First-principles data

| Compound | Symmetry | Case | expt. | Functional | Remark | Mean atomic volume [Å3/atom] |
|---|---|---|---|---|---|---|
| TiCu2Ga | P4/mmm | - | - | HSE06 hybrid DFT | doubtful: it relaxed to a cell whose proportions differ from the given one's by over 8% | 14.1 |
| SrPt3Ga4 | P4/mmm | - | - | GGA-PBEsol | - | 18.8 |
| AgAuPt₈ | No. 10 | - | - | HSE06 hybrid DFT | - | 15.5 |
| AsPSe₈Y₂ | No. 5 | - | - | rVV10 | - | 27.0 |
| Ta4NbMo7 | I4/mmm | - | - | SevenNet-0 (machine-learned potential) | - | 16.8 |
| CdHg₄Te₅ | No. 119 | - | - | vdW-DF-cx | - | 35.2 |
| HfZr2Cu | P4/mmm | - | - | HSE06 hybrid DFT | - | 20.3 |
| CInTi₂ MAX phase | - | -2.25% [0001] uniaxial strain | - | r2SCAN meta-GGA | - | 14.8 |
| AgHfInZn | No. 99 | - | - | HSE06 hybrid DFT | - | 18.9 |
| Fe₂Sb₂Sr | No. 164 | - | - | r2SCAN meta-GGA | doubtful | 25.1 |
| Rh₃Sb | No. 194 | - | - | MS-B86bl | - | 15.0 |
| orthorhombic Cu2GeSe3 | Imm2 | -1% biaxial strain in the (001) plane | unstrained Cu2GeSe3 (Cc): volume = 21.48 Å³/atom (293 K, diffraction) | HSE06 hybrid DFT | - | 21.7 |
| HgPdZr₄ | No. 123 | - | - | r2SCAN meta-GGA | - | 21.2 |
| B₄MgY | No. 191 | (2+2) SL | - | HISS | - | 10.7 |
| SSe₇Ti₂Zr₂ | No. 8 | - | - | rVV10 | - | 23.9 |
| In4Sn4BiSb3 | P-43m | - | - | r2SCAN+rVV10+SOC | - | 32.1 |